Simulation summary

BCuHg2S4 (I-4) (+1.5% uniaxial strain along [100], other dimensions held) was studied in HSE12s, where its calculated band gap equals 1.32 eV.
CdLa2O2 (I4/mmm) (on the lattice of La2ZnO2) was studied in DFT-PBEsol, where its calculated band gap equals 0.00 eV.
Within HSE06+D3(BJ), AuF6O2 (P-1) (at 3 GPa) is found to have a calculated band gap of 2.21 eV.
Br4CaLi2 (C2/m) was studied in DFT-HSE06, where its calculated band gap equals 5.76 eV.
Within DSH, NaHf2N3 (P-3m1) is found to have a calculated band gap of 3.24 eV.
Within HISS, CdMgO3Zn (P-3m1) is found to have a calculated band gap of 3.80 eV.
Within GW (G₀W₀@HSE06), Al3C3Y (P6_3/mmc) is found to have a calculated band gap of 0.73 eV.
CdSe2Zn (R3m) (-2% biaxial strain in the (0001) plane) was studied in DD-RSH-CAM, where its calculated band gap equals 1.90 eV. As measured, unstrained CdSe2Zn (alloy, F-43m) has a band gap of 2.1 eV (experimental value quoted from Adachi's 2009 compilation).
C6NbRuW4 (P-6m2) was studied in DFT-HSE06, where its calculated band gap equals 0.00 eV.
2H-SZn (-4.5% uniaxial strain along [1-100], other dimensions held) was studied in EV93, where its calculated band gap equals 2.96 eV. Measurements on unstrained SZn (2H, P63mc) find a band gap of 3.91 eV (2 K, gap at Gamma).
Within DFT-r2SCAN, Cu2InScO4 (C2/m) (on the lattice of Cu2InAlO4) is found to have a calculated band gap of 1.81 eV.
zinc-blende GeSi (F-43m) was studied in mBEEF, where its calculated band gap equals 1.07 eV. In the lab, Si0.5Ge0.5 (alloy, amorphous) shows an optical gap of 1.45 eV (film, hydrogenated a-Si,Ge:H, about 50 at.% Ge, glow discharge, Tauc plot).